Calculated properties

Mg4PbSiO8 (space group #156) / HSE06 / calculated direct gap Eg,dir 3.635 eV
Cd5S2Te3 (space group #119) / MACE-MPA-0 (machine-learned potential) / V/N 32 A^3/atom
zinc-blende InSb (space group F-43m), -1% uniaxial strain along [110] / LAK / E_strain 0.741 meV/atom / axial stress under uniaxial loading (tensile positive) -0.551 GPa
Ti2SiMoC4 (space group P3m1) / r2SCAN / calculated band gap Eg 0.0 eV
MgZr2Rh (space group #99) / PET-MAD-S 1.6 (machine-learned potential) / lowest q = 0 optical phonon frequency ν_opt (minus sign if imaginary) 124.2 1/cm
BeCdZn2Te4 (space group #8) / HSE06 / density 5.515 g/cm^3 / average nearest-neighbour interatomic distance 2.576 Å / lattice constant a 14.39 Å / lattice parameter b 4.313 Å / cell length c 7.509 Å / ∠(a, c) of the conventional cell 99.74 deg
In2TeS (space group #31), uniaxial [001] strain of -1.2% / PET-OMAD-S (machine-learned potential) / V/N 28 A^3/atom
Pd2In3 (space group #164), uniaxial [0001] strain of +1.2% / optB88-vdW (remark: doubtful) / E_strain 0.924 meV/atom
K2SCl4IBr (space group #79) / HSE06 / calculated band gap Eg 2.2 eV
LaSF (space group #187) / r2SCAN / bulk modulus 94 GPa
SnZnTe2 (space group #160), at 1 GPa / N12-SX / calculated direct gap Eg,dir 0.689 eV
CsCl-type LuHg (space group #221) / r2SCAN / density of states within about 0.2 eV of the Fermi energy 0.531 states/eV per atom / average vF 6.812 10⁵ m/s
K2NaBi (space group #194), (0001) biaxial strain, ε = -3% / PBEsol / E_strain 8.191 meV/atom / mean in-plane stress (negative in compression) -1.187 GPa
CaTe (space group #194) / HISS / V/N 33 A^3/atom [measured: CaTe (Fm-3m): volume 31.93 Å³/atom (diffraction)]
BaSiO3 (space group R-3m), -3% uniaxial strain along [1-100] / r2SCAN / V/N 12 A^3/atom
TiMoN (space group P4/nmm) / r2SCAN+SOC / V/N 12 A^3/atom